First-principles data

formula & symmetry & case & theory & remark & result & expt. \\
\hline
V5CuC2 & Immm & - & BEEF-vdW & - & volume 11.3 Å³/atom & - \\
CaSiF6 & R-3 & - & HSE06 & - & volume 14.9 Å³/atom & - \\
NiAs-type IrSn & - & - & r2SCAN & - & lattice constant a 3.997 Å; lattice constant c 5.636 Å; density 13.24 g/cm³; mean distance to the nearest neighbour 2.704 Å; shortest distance from Ir to another atom 2.704 Å & a = 3.988, c = 5.567 Å (NiAs type) \\
CoPd3Ni & Cm, No. 8 & - & MACE-MPA-0 (machine-learned potential) & - & formation energy 0.04 eV/atom & - \\
MoIr7 & P-6m2, No. 187 & using the MoCo7 cell parameters & PBEsol & - & bulk modulus 1205 GPa & - \\
Ag2YGaGeO6 & C2 & - & HSE06 & - & onset of strong absorption (10 per μm) 4.979 eV; reflectance at 589 nm 10.88 %; refractive index at 589 nm 1.985; extinction coefficient at 589 nm 0.000; refractive index at 193 nm 2.127; extinction coefficient at 193 nm 1.071 & - \\
KGeP & P63mc, No. 186 & - & r2SCAN & - & mean electron effective mass 0.31 m_e & - \\
TiGa3 & Pm-3m, No. 221 & - & HSE06 & - & bulk modulus 103 GPa & - \\
CdFe2O4 & Imma, No. 74 & - & HSE06 & - & transverse speed of sound in a polycrystal 3.356 km/s; elastic Debye temperature 494.6 K & - \\
β-SrSi2 & - & - & PBEsol+SOC & doubtful: it includes the strain energy of another functional's geometry & formation energy -0.43 eV/atom & formation enthalpy = -120.9 kJ/mol, or -0.4177 eV/atom (298 K, Knudsen effusion mass spectrometry and weight loss) \\
Zr2CrAu & P4/mmm & - & PBEsol & - & density of states within about 0.2 eV of the Fermi level 0.958 states/eV per atom; mean Fermi velocity 3.304 10⁵ m/s & - \\
ZnWO4 & P1, No. 1 & - & mBEEF & doubtful: it includes the strain energy of another functional's geometry & formation energy -1.99 eV/atom & ZnWO4 (sanmartinite, P2/c): formation enthalpy = -294.6 kcal/mol (298 K) \\
B1 CdO & - & under uniaxial strain of -4.5% in the [001] direction & LDA & - & density of states within about 0.2 eV of the Fermi level 0.122 states/eV per atom; energy relative to the unstrained cell 17.43 meV/atom; uniaxial stress, positive in tension -10.48 GPa & - \\
TiMoAuAl5 & Pmm2, No. 25 & - & PBEsol & - & formation energy -0.37 eV/atom & - \\
Ta3Ir2 & P4/mmm, No. 123 & - & PET-OMAD-S (machine-learned potential) & without LO-TO splitting & highest zone-center phonon frequency 182 cm-1 & - \\
CuInI4 & C2/m & - & PBEsol+D3(BJ) & - & formation energy -0.69 eV/atom & - \\